compound, space group, case, method, remark, maximum zone-center phonon frequency (no LO-TO splitting) [1/cm], experimental value
WMo intermetallic, Cmmm, -4.5% isotropic strain within the (001) plane, DFT (PBEsol), without LO-TO splitting, 248, -
rock salt NbC, -, -, PET-MAD-S 1.6 (machine-learned potential), without LO-TO splitting, 409, "zone-centre TO phonon = 17 THz (zone-centre optical mode, TO and LO not distinguished)"
C3 Pb1 Si2, Imm2, +0.8% [010] uniaxial strain, DFT (PBE), without LO-TO splitting, 810, -
hcp Al, -, +0.5% isotropic strain within the (0001) plane, DFT (PBE), without LO-TO splitting, 304, -
C15 CaPd2, -, at 6 gigapascals, DFT (PBE), without LO-TO splitting, 272, -
Al3InGaN5 (aluminum indium gallium nitride), R3m, -, SevenNet-l3i5 (machine-learned potential), without LO-TO splitting, 832, -
rock salt HfC, -, -, DFT-LDA, without LO-TO splitting, 459, -
Hg1 Se1 Te2 Zn2, P3m1, "(10-10) in-plane biaxial strain of +4.5%, no out-of-plane cell relaxation", r2SCAN meta-GGA, without LO-TO splitting, 184, -
trigonal Te, -, "(0001) in-plane biaxial strain of +2%, no out-of-plane cell relaxation", PBEsol+D3(BJ), without LO-TO splitting, 126, unstrained Te (P3221): highest zone-centre phonon = 141 cm⁻¹ (Raman at room temperature)
In2 S1 Se1, R3m, under +2.25% shear between [1-100] and [0001], PBE+D3(BJ), without LO-TO splitting, 261, -
CdI2 (cadmium iodide), -, ultrathin sheet, DFT (PBE), without LO-TO splitting, 139, -
WZrSi2 (tungsten zirconium silicide), Pmc21, -, MACE-MPA-0 (machine-learned potential), without LO-TO splitting, 375, -
As1 Hg2 Mg1 P1, P3m1, -, DFT (PBEsol), without LO-TO splitting, 179, -
CdCuO2, P3m1, -, PET-OMat-S (machine-learned potential), without LO-TO splitting, 548, -
Sb4S3Te3, C2/m, -, SevenNet-0+D3(BJ) (machine-learned potential), without LO-TO splitting, 224, -
Mg3HgSe2Te2, Pmmm, -, PET-OMat-S (machine-learned potential), without LO-TO splitting, 241, -
rutile-type ZrO2, P42/mnm, "-2.25% biaxial strain in the (001) plane, other dimensions held", DFT (PBEsol), without LO-TO splitting, 824, "unstrained ZrO2 (monoclinic, P21/c): highest zone-centre phonon = 753 cm⁻¹ (powder, Raman spectroscopy)"
Sc2CS, R3m, -, DFT-LDA, doubtful; without LO-TO splitting, 668, -
ZnAuScO4 (zinc gold scandium oxide), R3m, -, MACE-MPA-0 (machine-learned potential), without LO-TO splitting, 524, -
rutile TiO2, P42/mnm, "+3% uniaxial strain along [001], other dimensions held", DFT (PBEsol), without LO-TO splitting, 764, "unstrained TiO2 (rutile, P42/mnm): highest zone-centre phonon = 826 cm⁻¹ (B2g, highest Raman-active mode)"
half-Heusler CuCdSb, -, -, PET-OMat-S (machine-learned potential), without LO-TO splitting, 143, -
As1 B1 Ga1 P1, P3m1, -, DFT (PBEsol), without LO-TO splitting, 639, -
Ge2 Se1 Te1, Pmc21, +2.4% isotropic strain within the (001) plane, rVV10, without LO-TO splitting, 199, -
Hf4ZrN5 (hafnium zirconium nitride), I4/mmm, -, PET-MAD-S 1.6 (machine-learned potential), without LO-TO splitting, 510, -
Ag3Sb (silver antimonide), Pmm2, -, DFT (PBEsol), without LO-TO splitting, 155, -
K3RbNa4Se4, P-43m, -, PET-OMat-S (machine-learned potential), without LO-TO splitting, 172, -
1T-HfS2, -, -2% isotropic strain within the (0001) plane, PET-MAD-S 1.6+D3(BJ) (machine-learned potential), without LO-TO splitting, 333, "unstrained HfS2 (1T, P-3m1): highest zone-centre phonon = 340.2 cm⁻¹ (300 K, Raman scattering)"
As1 Br1 Na4, I4/mmm, -, vdW-DF-C09, without LO-TO splitting, 229, -
Ge1 Mo1 Si1, I4mm, -, PET-OMat-S (machine-learned potential), without LO-TO splitting, 336, -
YHf2Nb, Pmm2, -, PET-OMAD-S (machine-learned potential), without LO-TO splitting, 160, -
CsAuO (cesium gold oxide), Cmcm, -, DFT (PBE), without LO-TO splitting, 506, -
BeO, P42/mnm, "+2% biaxial strain in the (001) plane, other dimensions held", r2SCAN meta-GGA, without LO-TO splitting, 973, "unstrained BeO (bromellite, P63mc): highest zone-centre phonon = 1097 cm⁻¹ (Raman)"